Simulation summary

PET-OMAD-S (machine-learned potential) run on K2Be2AsP in No. 187 finished: elastic constant C44 = 22.13 GPa
PET-MAD-S 1.6 (machine-learned potential) run on CdTiPAs in No. 160, +1% biaxial strain in the (0001) plane finished: lowest optical phonon at the zone centre (negative if imaginary) = 54.25 cm⁻¹
LAK run on LaBiAl2O6 in No. 123 (remark: doubtful) finished: hole mass (harmonic mean over directions) = 1.252 m_e
PET-MAD-S 1.6 (machine-learned potential) run on CsSnBrI2 perovskite in No. 123 finished: bulk modulus = 17 GPa
PET-MAD-S 1.6 (machine-learned potential) run on ZnS in No. 186 finished: volume = 20 Å³/atom; vs lab value: ZnS (8-layer polytype, P63mc): volume = 19.71 Å³/atom (diffraction)
DFT (PBE) run on AlGaAsP in Pmm2 finished: volume = 22 Å³/atom
DFT (PBE) run on CoFe in Cmmm finished: density = 8.337 g/cm³, mean distance to the nearest neighbour = 2.451 Å, lattice constant a = 2.828 Å, lattice constant b = 4.039 Å, lattice constant c = 4.003 Å, shortest distance from Co to another atom = 2.451 Å; vs lab value: CoFe (wairauite, Pm-3m): density = 8.2 g/cm³
PW91 run on Tl3Al in P-6m2, at 1 GPa (remark: doubtful) finished: density of states within about 0.2 eV of the Fermi level = 0.339 states/eV per atom